Simulation summary

PW91 run on trigonal BiGeSb₃Te₇ (space group P3m1) (remark: doubtful: the gap is so narrow that the bands may be inverted) finished: mh* (harmonic average over directions) = 0.062 m0
WC run on cubic Cu₃NPd (space group Pm3̄m) finished: near-Fermi-level density of states (DOS, window half-width ≈ 0.2 eV) = 0.097 states/eV per atom
PBEsol run on VMn (space group Pm-3m) finished: cell parameter a = 2.837 Å, calculated density = 7.698 g cm⁻³, mean nearest-neighbor separation = 2.457 Å, shortest bond length from V to its first coordination sphere = 2.457 Å, d_max from V to its first coordination shell = 2.457 Å [measured: a = 2.904 Å (powder, X-ray Debye-Scherrer)]
HSE06@PBE run on trigonal ClPZr (space group P3m1), (0001) plane strained biaxially by +1.6% finished: calculated band gap = 2.6 eV
LDA run on rhombohedral Br₃Cs₂I₃Sn (space group R3m), +2% (112̄0) biaxial strain, out-of-plane dimension fixed finished: calculated minimum direct band gap = 0.529 eV [measured: unstrained Br3Cs2I3Sn (cubic, Fm-3m): band gap = 1.43 eV]
MACE-MPA-0 (machine-learned potential) run on monoclinic N₃TaW₂ (space group Cm) finished: ΔEf = -0.5 eV atom⁻¹
PBE+D3(BJ) run on rhombohedral Hf₂Se₆Ti (space group R3̄), +2.4% axial strain along [112̄0] at fixed cross-section finished: E(ε) − E(0) = 4.161 meV/atom, σ (uniaxial, tension positive) = 2.607 GPa
r²SCAN run on HgZnO2 (space group Cmmm) finished: atomic volume = 15 Å³ per atom